Simulation summary

Ba3Al2Si3 (P-62m) was studied in the learned potential PET-MAD, at its own relaxed structure and not DFT's, where its volume V after geometry optimisation with a machine-learned force field equals 30.76 Å^3/atom, its ML-potential energy of formation for structures optimised with the same potential equals -0.432 eV atom⁻¹ and its formation energy with respect to competing phases, with relaxations and energies from the same ML interatomic potential equals 66 meV/atom. hexagonal K$_3$Zn$_2$GaSb$_3$ (P-62m, #189) was studied in the learned potential PET-MAD, at its own relaxed structure and not DFT's, where its volume V after geometry optimisation with a machine-learned force field equals 31.71 Å^3/atom, its ML-potential energy of formation for structures optimised with the same potential equals -0.466 eV atom⁻¹ and its formation energy with respect to competing phases, with relaxations and energies from the same ML interatomic potential equals 56 meV/atom. Within the learned potential PET-MAD, at its own relaxed structure and not DFT's, Na3CuZn2As3 (P-62m) is found to have a volume V after geometry optimisation with a machine-learned force field of 21.22 Å^3/atom, a ML-potential energy of formation for structures optimised with the same potential of -0.439 eV atom⁻¹ and a formation energy with respect to competing phases, with relaxations and energies from the same ML interatomic potential of 50 meV/atom. YSnAs₂ (P4/nmm, #129) was studied in the learned potential PET-MAD, at its own relaxed structure and not DFT's, where its volume V after geometry optimisation with a machine-learned force field equals 24.85 Å^3/atom, its ML-potential energy of formation for structures optimised with the same potential equals -0.858 eV atom⁻¹ and its formation energy with respect to competing phases, with relaxations and energies from the same ML interatomic potential equals 87 meV/atom. Within the learned potential PET-OMat, at its own relaxed structure and not DFT's, trigonal Ba$_8$LaCo (P-3m1, #164) is found to have a volume V after geometry optimisation with a machine-learned force field of 54.16 Å^3/atom, a ML-potential energy of formation for structures optimised with the same potential of 0.015 eV atom⁻¹ and a formation energy with respect to competing phases, with relaxations and energies from the same ML interatomic potential of 41 meV/atom. Within the learned potential PET-MAD, at its own relaxed structure and not DFT's, monoclinic Tl$_6$Au$_5$Te$_6$ (P2/m, #10) is found to have a volume V after geometry optimisation with a machine-learned force field of 31.98 Å^3/atom, a ML-potential energy of formation for structures optimised with the same potential of -0.269 eV atom⁻¹ and a formation energy with respect to competing phases, with relaxations and energies from the same ML interatomic potential of 4 meV/atom. monoclinic Cr$_3$VO$_5$N (Pc, #7) was studied in the learned potential PET-OMATPES, at its own relaxed structure and not DFT's, where its volume V after geometry optimisation with a machine-learned force field equals 9.79 Å^3/atom, its ML-potential energy of formation for structures optimised with the same potential equals -2.201 eV atom⁻¹ and its formation energy with respect to competing phases, with relaxations and energies from the same ML interatomic potential equals 39 meV/atom. Within the learned potential PET-OMATPES, at its own relaxed structure and not DFT's, Fe2TeO6 (Fdd2) is found to have a volume V after geometry optimisation with a machine-learned force field of 11.27 Å^3/atom, a ML-potential energy of formation for structures optimised with the same potential of -1.249 eV atom⁻¹ and a formation energy with respect to competing phases, with relaxations and energies from the same ML interatomic potential of 140 meV/atom. In the lab, Fe2TeO6 (P42/mnm) shows a volume of 10.71 Å³/atom (diffraction). Within the learned potential PET-OMATPES, at its own relaxed structure and not DFT's, cubic LiFeNiGa (F-43m, #216) is found to have a volume V after geometry optimisation with a machine-learned force field of 11.83 Å^3/atom, a ML-potential energy of formation for structures optimised with the same potential of -0.199 eV atom⁻¹ and a formation energy with respect to competing phases, with relaxations and energies from the same ML interatomic potential of 74 meV/atom. Within the learned potential PET-OMATPES, at its own relaxed structure and not DFT's, rhombohedral Gd$_2$UO$_4$N (R3m, #160) is found to have a volume V after geometry optimisation with a machine-learned force field of 13.67 Å^3/atom, a ML-potential energy of formation for structures optimised with the same potential of -3.289 eV atom⁻¹ and a formation energy with respect to competing phases, with relaxations and energies from the same ML interatomic potential of 42 meV/atom. Within the learned potential PET-OMATPES, at its own relaxed structure and not DFT's, tetragonal Pb$_2$FeI$_2$F$_4$ (I4/mmm, #139) is found to have a volume V after geometry optimisation with a machine-learned force field of 22.99 Å^3/atom, a ML-potential energy of formation for structures optimised with the same potential of -1.813 eV atom⁻¹ and a formation energy with respect to competing phases, with relaxations and energies from the same ML interatomic potential of 97 meV/atom. tetragonal Ta$_3$Ni$_4$C$_2$ (I4/mmm, #139) was studied in the learned potential PET-OMATPES, at its own relaxed structure and not DFT's, where its volume V after geometry optimisation with a machine-learned force field equals 11.78 Å^3/atom, its ML-potential energy of formation for structures optimised with the same potential equals -0.363 eV atom⁻¹ and its formation energy with respect to competing phases, with relaxations and energies from the same ML interatomic potential equals 91 meV/atom. Within the learned potential PET-MAD, at its own relaxed structure and not DFT's, LiScHfO4 (I-4m2) is found to have a volume V after geometry optimisation with a machine-learned force field of 11.90 Å^3/atom, a ML-potential energy of formation for structures optimised with the same potential of -3.463 eV atom⁻¹ and a formation energy with respect to competing phases, with relaxations and energies from the same ML interatomic potential of 41 meV/atom. Within the learned potential PET-OMATPES, at its own relaxed structure and not DFT's, hexagonal WNiP (P-62m, #189) is found to have a volume V after geometry optimisation with a machine-learned force field of 12.16 Å^3/atom, a ML-potential energy of formation for structures optimised with the same potential of -0.341 eV atom⁻¹ and a formation energy with respect to competing phases, with relaxations and energies from the same ML interatomic potential of 53 meV/atom. Within the learned potential PET-MAD, at its own relaxed structure and not DFT's, hexagonal MgPdAs (P6$_3$/mmc, #194) is found to have a volume V after geometry optimisation with a machine-learned force field of 17.43 Å^3/atom, a ML-potential energy of formation for structures optimised with the same potential of -0.488 eV atom⁻¹ and a formation energy with respect to competing phases, with relaxations and energies from the same ML interatomic potential of 152 meV/atom. Within the learned potential PET-MAD, at its own relaxed structure and not DFT's, tetragonal Pd$_2$Pt$_7$Pb (I4/mmm, #139) is found to have a volume V after geometry optimisation with a machine-learned force field of 16.05 Å^3/atom, a ML-potential energy of formation for structures optimised with the same potential of -0.100 eV atom⁻¹ and a formation energy with respect to competing phases, with relaxations and energies from the same ML interatomic potential of 9 meV/atom. Within the learned potential PET-MAD, at its own relaxed structure and not DFT's, Ba2Be3O5 (P-421m) is found to have a volume V after geometry optimisation with a machine-learned force field of 13.93 Å^3/atom, a ML-potential energy of formation for structures optimised with the same potential of -2.714 eV atom⁻¹ and a formation energy with respect to competing phases, with relaxations and energies from the same ML interatomic potential of 211 meV/atom. Within the learned potential PET-OMATPES, at its own relaxed structure and not DFT's, monoclinic CeZrN$_3$ (C2/m, #12) is found to have a volume V after geometry optimisation with a machine-learned force field of 13.60 Å^3/atom, a ML-potential energy of formation for structures optimised with the same potential of -1.396 eV atom⁻¹ and a formation energy with respect to competing phases, with relaxations and energies from the same ML interatomic potential of 208 meV/atom. Within the learned potential PET-OMATPES, at its own relaxed structure and not DFT's, monoclinic NaLaCrRuO$_6$ (P2$_1$, #4) is found to have a volume V after geometry optimisation with a machine-learned force field of 11.46 Å^3/atom, a ML-potential energy of formation for structures optimised with the same potential of -2.305 eV atom⁻¹ and a formation energy with respect to competing phases, with relaxations and energies from the same ML interatomic potential of 22 meV/atom. LiAl2C2 (P-3m1) was studied in the learned potential PET-MAD, at its own relaxed structure and not DFT's, where its volume V after geometry optimisation with a machine-learned force field equals 11.27 Å^3/atom, its ML-potential energy of formation for structures optimised with the same potential equals 0.043 eV atom⁻¹ and its formation energy with respect to competing phases, with relaxations and energies from the same ML interatomic potential equals 254 meV/atom. monoclinic NiB$_6$C (C2/m, #12) was studied in the learned potential PET-OMATPES, at its own relaxed structure and not DFT's, where its volume V after geometry optimisation with a machine-learned force field equals 7.49 Å^3/atom, its ML-potential energy of formation for structures optimised with the same potential equals 0.015 eV atom⁻¹ and its formation energy with respect to competing phases, with relaxations and energies from the same ML interatomic potential equals 159 meV/atom. hexagonal Ta$_3$Cr$_3$BeP$_2$ (P-62m, #189) was studied in the learned potential PET-OMATPES, at its own relaxed structure and not DFT's, where its volume V after geometry optimisation with a machine-learned force field equals 12.94 Å^3/atom, its ML-potential energy of formation for structures optimised with the same potential equals -0.580 eV atom⁻¹ and its formation energy with respect to competing phases, with relaxations and energies from the same ML interatomic potential equals -14 meV/atom. Within the learned potential PET-OMATPES, at its own relaxed structure and not DFT's, RbMnHCl2 (P4/mmm) is found to have a volume V after geometry optimisation with a machine-learned force field of 21.30 Å^3/atom, a ML-potential energy of formation for structures optimised with the same potential of -1.367 eV atom⁻¹ and a formation energy with respect to competing phases, with relaxations and energies from the same ML interatomic potential of 92 meV/atom. orthorhombic HfPtAu (Pnma, #62) was studied in the learned potential PET-MAD, at its own relaxed structure and not DFT's, where its volume V after geometry optimisation with a machine-learned force field equals 17.78 Å^3/atom, its ML-potential energy of formation for structures optimised with the same potential equals -0.921 eV atom⁻¹ and its formation energy with respect to competing phases, with relaxations and energies from the same ML interatomic potential equals 15 meV/atom.